Simulation summary

[HSE06@PBE] BSbO4 (space group I4_1/amd, tetragonal): calculated smallest direct gap = 3.457 eV
[HSE06] CrNbTiN3 (space group P-3m1, trigonal), P-3m1 ordered phase, 0% dissimilar pairs: net moment = 0.40 μB per atom
[RPBE] MoTaC2 (space group R-3m, rhombohedral), P = 9 GPa: density of states within about 0.2 eV of the Fermi level = 0.441 states/eV per atom, mean Fermi velocity = 5.695 10⁵ m/s
[WC] Ta3VC4 (space group Pm-3m): density of states within about 0.2 eV of the Fermi level = 0.425 states/eV per atom
[PET-OMat-S (machine-learned potential)] YSc3InN5 (space group Cmmm): energy of formation = -1.42 eV per atom
[r²SCAN] NiRu (space group P4/mmm, tetragonal): density of states within about 0.2 eV of the Fermi level = 1.228 states/eV per atom, mean Fermi velocity = 4.088 10⁵ m/s
[PET-MAD-S 1.6+D3(BJ) (machine-learned potential)] 8H-SiC (space group P63mc), +1.6% uniaxial strain along [1-100]: energy relative to the unstrained cell = 3.588 meV/atom, uniaxial stress, positive in tension = 6.883 GPa
[revPBE] AlB2-type ZrB2 (space group P6/mmm, hexagonal): volume = 10.4 Å³ per atom [lab value: volume 10.18 Å³/atom (diffraction)]
[EAM (force field)] Al3Cu (space group C2/m, monoclinic), +1.2% uniaxial strain parallel to [100]: lowest optical phonon at the zone centre (negative if imaginary) = 148.2 cm⁻¹
[r2SCAN+rVV10] B2 TiCo (space group Pm-3m, cubic): volume = 13.2 Å³ per atom
[PET-OMAD-S (machine-learned potential)] WTaCP (space group P3m1, trigonal): elastic constant C11 = 212.8 GPa, elastic constant C12 = 229.6 GPa, elastic constant C13 = 131.6 GPa, elastic constant C33 = 272.7 GPa, elastic constant C44 = 25.53 GPa
[PET-OMat-S (machine-learned potential)] Al8WTaTi2 (space group Imm2, orthorhombic): shear modulus (Hill average) = 68.86 GPa, Young's modulus (Hill average) = 173.9 GPa
[PBEsol] WS2 (space group P-3m1, trigonal): density of states within about 0.2 eV of the Fermi level = 0.392 states/eV per atom
[vdW-DF-cx] AlB7N8 (space group Imm2), at 6 GPa: calculated band gap = 2.20 eV
[PBEsol] LiAgO (space group Cmme, orthorhombic): highest zone-centre vibration of the computed cell = 762.8 cm⁻¹
[LDA] TiSiN2O (space group Cc, monoclinic) (remark: doubtful): mean electron mass = 3.61 electron masses